Computed values

Crystal; Symmetry; Method; Result; measured
Hf2ZrCo9; R-3m; r2SCAN; "magnetisation 0.82 T; spin polarisation at Fermi level -51 %"; -
orthorhombic Zr₃ZnN; Cmcm, No. 63; r2SCAN; "states at the Fermi level per eV per atom of its element (Zr 4d) 0.91; states at the Fermi level per eV per atom of its element (Zn 3d) 0.028; states at the Fermi level per eV per atom of its element (N 2p) 0.048"; -
Fr2(NH3)H2; Cm; r2SCAN; "nearest neighbours (N–H) 1.02 Å; nearest neighbours (H–H) 1.90 Å; nearest neighbours (Fr–H) 3.13 Å"; -
orthorhombic Mg₂Au₃; Fdd2, No. 43; r2SCAN; states at the Fermi level 0.27 per eV per atom; -
Y4ZnC2Bi; P-6m2; r2SCAN; "sizes of spin moments (with spin-orbit coupling, Zn) 0.19 μB; net spin moment (with spin-orbit coupling) 1.13 μB per formula unit"; -
Er2MgSe4; Fd-3m; r2SCAN+rVV10; "shear modulus 21.7 GPa; Young's modulus 58.1 GPa; Poisson ratio 0.34; density 5.91 g/cm³; hydrostatic bulk modulus 60.5 GPa; universal anisotropy index 0.60"; -
orthorhombic ScAg₂Sn; Pmmn, No. 59; r2SCAN; states at Fermi level with spin-orbit coupling 0.39 per eV per atom; -
Sc2Cu; Cmcm; r2SCAN; resistivity times mean free path along worst axis 19.6 ×10⁻¹⁶ Ω m²; -
tetragonal Y₂Pt₃CuGa₄; P4̄m2, No. 115; r2SCAN; theoretical band gap with spin-orbit coupling 0.00 eV; -
rhombohedral Zr₂Ti₃Rh; R3̄m, No. 166; r2SCAN; formation energy -0.37 eV/atom; -
Li2ZnI3Br; Pmn21; r2SCAN+rVV10; "quadrupole coupling size (Zn) 1.11 MHz; highest NQR line (Zn) 0.299 MHz; field gradient Vzz (Br) 20.2 ×10²¹ V/m²; field gradient's asymmetry (Br) 0.48; quadrupole coupling size (Br) 150 MHz; highest NQR line (Br) 78.1 MHz"; -
monoclinic C₈H₁₈N₄O₃; C2/c, No. 15; r2SCAN+rVV10; "energy above hull 242 meV/atom; cohesive energy 4.21 eV/atom; density 1.49 g/cm³"; -
tetragonal Ti₅Rh₄Cu; P4/mmm, No. 123; r2SCAN; resistivity times mean free path along worst axis 39.3 ×10⁻¹⁶ Ω m²; -
hexagonal ScRhGe; P6̄2m, No. 189; r2SCAN; "mean Bader charge (Sc) 1.60 e; mean Bader charge (Rh) -0.88 e; mean Bader charge (Ge) -0.73 e"; -
tetragonal SrNi₂Si₂N; I4/mmm, No. 139; r2SCAN; "plasma frequency 3.93 eV; rms Fermi velocity 5.11 ×10⁵ m/s; resistivity times mean free path 17.4 ×10⁻¹⁶ Ω m²; lowest plasma frequency 2.72 eV; highest plasma frequency 4.41 eV; resistivity times mean free path along best axis 14.2 ×10⁻¹⁶ Ω m²"; -
monoclinic Sb₂F₇; P2₁/m, No. 11; r2SCAN+rVV10; elastic constant (C46) -6.5 GPa; -
rhombohedral Bi₆UO₁₂; R3̄, No. 148; r2SCAN; r2SCAN gap without the coupling 1.92 eV; -
triclinic C₁₆H₃₆Ag₂N₈O₈; P1̄, No. 2; r2SCAN+rVV10; "elastic constant (C44) 5.7 GPa; elastic constant (C55) 8.2 GPa; elastic constant (C66) 6.0 GPa; elastic constant (C14) 0.6 GPa; elastic constant (C15) -2.8 GPa; elastic constant (C16) 1.2 GPa"; -
orthorhombic ordered Sr₁.₅Ca₀.₅Sb; Immm, No. 71; r2SCAN+rVV10; states at Fermi level with spin-orbit coupling 0.21 per eV per atom; -
Cs2Ag2PbF6; C2/m; r2SCAN; "field gradient Vzz (Pb) -10.1 ×10²¹ V/m²; field gradient's asymmetry (Pb) 0.82"; -
triclinic C₅H₁₆ClN₂O₄PPd; P1̄, No. 2; HSE06; "theoretical least direct gap 4.02 eV; theoretical band gap with spin-orbit coupling 4.00 eV"; -
orthorhombic BaIn₂Sn₄; Cmmm, No. 65; r2SCAN; "interband ε2 (3 eV) 13; interband ε2 (5 eV) 3.8"; -
monoclinic NaCa₅O₆; C2/m, No. 12; r2SCAN; formation energy -2.81 eV/atom; -
cubic KI; Pm3̄m, No. 221; r2SCAN+rVV10; formation energy -1.65 eV/atom; KI (Fm-3m): formation enthalpy = -327.7 kJ/mol (298 K, thermochemical tables)